compound & symmetry & system & method & remark & result & measured \\
\hline
LiFeO3 & R-3 & - & r2SCAN & - & volume 9.2 Å³ per atom & - \\
Fe$_4$Co$_3$PdB$_4$ & Amm2 & +5.4% shear strain between [100] and [010] & r2SCAN & - & net moment 1.11 μB per atom & - \\
Sr$_2$LuIn$_3$O$_8$ & R$\bar{3}$m & - & HSE06 & - & computed band gap 3.49 eV & - \\
Ba2CdWO6 & Fm-3m & on the lattice of Ba2ZnWO6 & SevenNet-l3i5 (machine-learned potential) & - & bulk modulus 177 GPa & - \\
Sc2GeSe4 & P1 & P1 order with 50% unlike pairs & HSE06 & - & volume 24.4 Å³ per atom & - \\
chalcopyrite silver aluminium diselenide & - & - & mBEEF & - & mean electron mass 0.18 electron masses & - \\
Ba$_2$OsCoO$_6$ & Fm$\bar{3}$m & - & LDA & not the ground state; doubtful: it includes the strain energy of another functional's geometry & energy of formation -2.28 eV per atom & - \\
ordered Mg$_{0.5}$Cd$_{0.5}$TlF$_3$ & P4/mmm & at 6 GPa & PET-MAD-S 1.6 (machine-learned potential) & - & volume 14.3 Å³ per atom & - \\
Ta$_6$Mo & I4/mmm & at 1.5 GPa & EAM (force field) & - & volume 17.5 Å³ per atom & - \\
XeC$_2$O$_4$F$_2$ & C2/m & at 1.5 GPa & r2SCAN+D3(BJ) & - & mean electron mass 1.95 electron masses & - \\
K$_9$NTe$_3$ & Pm$\bar{3}$m & - & HSE06 & - & computed band gap 0.86 eV & - \\
Cr & Pm-3n & - & r2SCAN & - & reflectance at 589 nm 67.25 %; refractive index at 589 nm 3.860; extinction coefficient at 589 nm 4.850; refractive index at 193 nm 0.836; extinction coefficient at 193 nm 2.575 & Cr (Im-3m): refractive index = 3.281 (at 668 nm, polished bulk mirror, reflected-light polarimetry) \\
YCr$_2$AlO$_6$ & R3 & R3 order with 12% unlike pairs & HSEsol & not the ground state & net moment 0.60 μB per atom & - \\
Pt$_7$Pd$_2$ & P$\bar{3}$1m & - & r2SCAN & - & density of states within about 0.2 eV of the Fermi level 1.775 states/eV per atom & - \\
antifluorite Mg2Ge & Fm-3m & -1% biaxial strain in the (111) plane & optB88-vdW & - & energy relative to the unstrained cell 1.773 meV/atom; mean in-plane stress, positive in tension -1.293 GPa & - \\
Sr$_2$In & P$\bar{6}$2m & - & r2SCAN & - & volume 40.3 Å³ per atom & - \\
CaZrWO$_6$ & P312 & - & PBEsol & without LO-TO splitting & top optical phonon 774 cm⁻¹ & - \\
MgGa$_2$SnN$_4$ & Pmm2 & - & PBEsol & - & bulk modulus 151 GPa & - \\
V$_2$Pt$_3$S$_4$Se$_6$ & P3m1 & +1.5% biaxial strain in the (0001) plane, other dimensions held & r2SCAN+D3(BJ) & - & net moment 0.16 μB per atom & - \\
ordered Sc$_{0.4}$In$_{0.2}$Ga$_{0.4}$N & P$\bar{1}$ & P-1 order with 56% unlike pairs & GAM & - & computed band gap 1.96 eV & - \\
AuSnSb & P2$_1$3 & +2% biaxial strain in the (001) plane & PET-MAD-S 1.6 (machine-learned potential) & - & energy relative to the unstrained cell 6.736 meV/atom; mean in-plane stress, positive in tension 2.071 GPa & - \\
Ga5B3N7As & P3m1 & - & r2SCAN+rVV10 & - & density of states within about 0.4 eV of the Fermi level 0.073 states/eV per atom & - \\
Hg4SeSTe2 & I-4 & - & SevenNet-l3i5 (machine-learned potential) & - & shear modulus (Hill average) 11.06 GPa; Young's modulus (Hill average) 30.31 GPa; elastic constant C11 47.20 GPa; elastic constant C12 35.09 GPa; elastic constant C13 34.62 GPa; elastic constant C33 47.15 GPa & - \\
RbLiCdSe$_2$ & I$\bar{4}$m2 & - & r2SCAN & - & energy of formation -1.22 eV per atom & - \\
MnCo$_3$Pt$_2$Ni$_2$ & P$\bar{4}$m2 & - & PBEsol+DMFT & - & largest lasting moment of a d shell in the paramagnet 3.517 μB; largest instantaneous moment of a d shell 3.694 μB & - \\
Nb$_2$RuIrO$_8$ & Imm2 & - & HSE06 & - & largest spin moment on one atom 0.807 μB & - \\
SrAuAs & P$\bar{6}$m2 & +0.8% biaxial strain in the (0001) plane & r2SCAN & - & energy relative to the unstrained cell 1.802 meV/atom; mean in-plane stress, positive in tension 1.496 GPa & - \\
FePt$_3$ & I4/mmm & +1.5% biaxial strain in the (001) plane, other dimensions held & PBEsol & - & density of states within about 0.2 eV of the Fermi level 1.110 states/eV per atom; mean Fermi velocity 2.684 10⁵ m/s; spin polarisation near the Fermi level -6.64 %; largest spin moment on one atom 3.132 μB; energy relative to the unstrained cell 10.50 meV/atom; mean in-plane stress, positive in tension 7.615 GPa & unstrained FePt3 (Pm-3m): ordered moment = 3.3 μB (for Fe, neutron diffraction) \\
BaVNiAs$_2$ & I$\bar{4}$m2 & spins parallel & PBEsol & - & net moment 0.20 μB per atom & - \\
Ca$_3$Ga$_3$Si$_2$SbO$_{14}$ & P321 & - & PBEsol+D3 & doubtful: it includes the strain energy of another functional's geometry & energy of formation -2.57 eV per atom & - \\
NiAg$_3$ & P4/nmm & - & PET-OMat-S (machine-learned potential) & - & shear modulus (Hill average) 30.93 GPa; Young's modulus (Hill average) 84.13 GPa; elastic constant C11 140.9 GPa; elastic constant C12 69.82 GPa; elastic constant C13 90.67 GPa; elastic constant C33 116.8 GPa & - \\
ordered Zn$_{0.375}$Hg$_{0.625}$Se$_{0.5}$Te$_{0.5}$ & P3m1 & Cm order with 50% unlike pairs & PBEsol & - & elastic Debye temperature 164.0 K & - \\